Simulation summary

## Ag1 K2 Se4 V1 (#70)
DFT (PBE) results
volume per atom: 30.2 Å3/atom
experimental value: volume = 28.67 Å³/atom (diffraction)

## Mn3 Rb2 S4 (#21)
DFT (PBE) results
volume per atom: 24.1 Å3/atom